ZrN in P63/mmc / PET-MAD-S 1.6 (machine-learned potential) / volume 12.0 Å³ per atom [measured: ZrN (Fm-3m): volume = 11.99 Å³/atom (diffraction)]
B2 Br8 Mg1 in P-3m1 / PBE+D3(BJ) / lattice constant a 6.889 Å / lattice constant c 8.091 Å / density 3.421 g/cm³ / mean distance to the nearest neighbour 2.078 Å
LaBiScAlO6 in P4/n / r2SCAN (remark: doubtful: it includes the strain energy of another functional's geometry) / energy relative to the I-4 order 4.968 meV/atom
Hf1 O4 Ti1 in Pmc2_1, +0.75% (100) biaxial strain / PET-OMAD-S (machine-learned potential) / volume 18.5 Å³ per atom
willemite-II Si3N4 in I-43d, -1% biaxial strain in the (001) plane / PET-OMAD-S (machine-learned potential) / volume 9.5 Å³ per atom [measured: unstrained Si3N4 (P63/m): volume = 10.39 Å³/atom (150 K, diffraction)]
Hf3 S8 Sn1 in P-4m2 / MACE-MPA-0 (machine-learned potential) (remark: without LO-TO splitting) / top optical phonon 320 cm⁻¹
C2 Cd2 Nb1 in Imm2 / PBEsol / volume 18.6 Å³ per atom
Mo1 N2 Nb1 in P-3m1 / MACE-MPA-0 (machine-learned potential) / energy of formation -0.67 eV per atom
As1 Ni1 Ti1 in Pnma / PBE / volume 13.9 Å³ per atom
Ge2 Sb2 Te5 in Cm, +3.6% (100) biaxial strain / r2SCAN / volume 33.2 Å³ per atom
ZrSiO4 in P321 / rigid-ion Morse (force field) / volume 21.3 Å³ per atom [measured: ZrSiO4 (I41/amd): volume = 10.90 Å³/atom (diffraction)]
2H-WSSe in P6_3mc, shear strain of +4.5% between the [1-100] and [11-20] directions / PBE+D3(BJ) / static permittivity 12.7
Mg1 O3 Zn2 in P3m1, -1.5% (0001) biaxial strain / PBE / lattice constant a 3.246 Å / lattice constant c 15.95 Å / density 4.634 g/cm³ / mean distance to the nearest neighbour 1.986 Å / shortest distance from Mg to its first shell of neighbours 1.970 Å / longest distance from Mg to its first shell of neighbours 1.993 Å
C1 Sn6 in P-31c / LDA (remark: doubtful) / density of states within about 0.4 eV of the Fermi level 0.518 states/eV per atom
CuAu3 in Pm-3m / RPBE / shear modulus (Hill average) 26.46 GPa / Young's modulus (Hill average) 73.89 GPa / elastic constant C11 135.6 GPa / elastic constant C12 110.4 GPa / elastic constant C44 43.27 GPa / Poisson's ratio (Hill average) 0.396
Ga1 Lu1 O3 in P6_3/mmc / PBEsol / lowest optical phonon at the zone centre (negative if imaginary) 73.51 cm⁻¹
Hf2 Ni1 V1 in P4/mmm / PBEsol / density of states within about 0.2 eV of the Fermi level 1.139 states/eV per atom / mean Fermi velocity 3.126 10⁵ m/s / spin polarisation near the Fermi level -1.74 % / largest spin moment on one atom 0.189 μB
Ge2 Ni1 Pd1 in P2_1/m, +3% biaxial strain parallel to (001), zero out-of-plane strain / SevenNet-l3i5 (machine-learned potential) / energy relative to the unstrained cell 20.68 meV/atom / mean in-plane stress, positive in tension 6.660 GPa
orthorhombic GeS in Pnma, +2% uniaxial strain along [001], other dimensions held / LDA / mean electron mass 0.20 electron masses
B1 Ga1 N1 P1 in P-6m2, +1% (0001) biaxial strain / PET-OMat-S+D3(BJ) (machine-learned potential) / volume 16.1 Å³ per atom
O5 Sn1 W1 in Pm, +3.6% axial strain in the [001] direction / PET-OMat-S (machine-learned potential) / energy relative to the unstrained cell 4.507 meV/atom / uniaxial stress, positive in tension 2.235 GPa
Mo5As4 in I4/m, +1.12% shear strain between [100] and [001] / PBEsol / density of states within about 0.2 eV of the Fermi level 0.469 states/eV per atom / energy relative to the unstrained cell 0.691 meV/atom / shear stress 1.186 GPa
As2Se3 in C2/m, +2% biaxial strain in the (100) plane, other dimensions held / PBE+D3(BJ) / mean distance to the nearest neighbour 2.533 Å / shortest distance from Se to its first shell of neighbours 2.451 Å / longest distance from Se to its first shell of neighbours 3.050 Å
C2 Ge1 Si9 in Cm, -1.5% (010) biaxial strain / r2SCAN / density of states within about 0.4 eV of the Fermi level 0.080 states/eV per atom / energy relative to the unstrained cell 6.493 meV/atom / mean in-plane stress, positive in tension -4.165 GPa
O8 Ti1 V2 W1 in Pm / PBE / net moment 0.27 μB per atom
B6 O1 in R-3m, -0.8% axial strain in the [1-100] direction / r2SCAN+rVV10 / mean electron mass 0.32 electron masses
Ba2 La1 O6 Sb1 in R-3 / PBEsol / lowest optical phonon at the zone centre (negative if imaginary) 34.27 cm⁻¹ / mean electronic relative permittivity 4.373 / long-wavelength refractive index (mean over directions) 2.091 / birefringence (extraordinary less ordinary index) -0.029
Cr1 N2 Ta1 in Imm2 / r2SCAN / density of states within about 0.2 eV of the Fermi level 0.527 states/eV per atom / mean Fermi velocity 2.721 10⁵ m/s
O10 Ta3 V1 in Pm, -1% (001) biaxial strain / PBE0 / theoretical smallest direct gap 3.732 eV
TiSiO4 in Cmmm, +2.4% uniaxial strain along [100] / GW (G0W0 from PBE) / theoretical smallest direct gap 2.722 eV
Nb1 O6 Sr2 Zr1 in P4/mmm, P4/mmm before relaxation / PBE / lattice constant a 5.824 Å / lattice constant c 4.119 Å / density 5.412 g/cm³ / mean distance to the nearest neighbour 2.210 Å / shortest distance from Nb to another atom 2.019 Å
Ni3 Ru1 Si8 in P4/mmm / SevenNet-l3i5 (machine-learned potential) (remark: without LO-TO splitting) / top optical phonon 384 cm⁻¹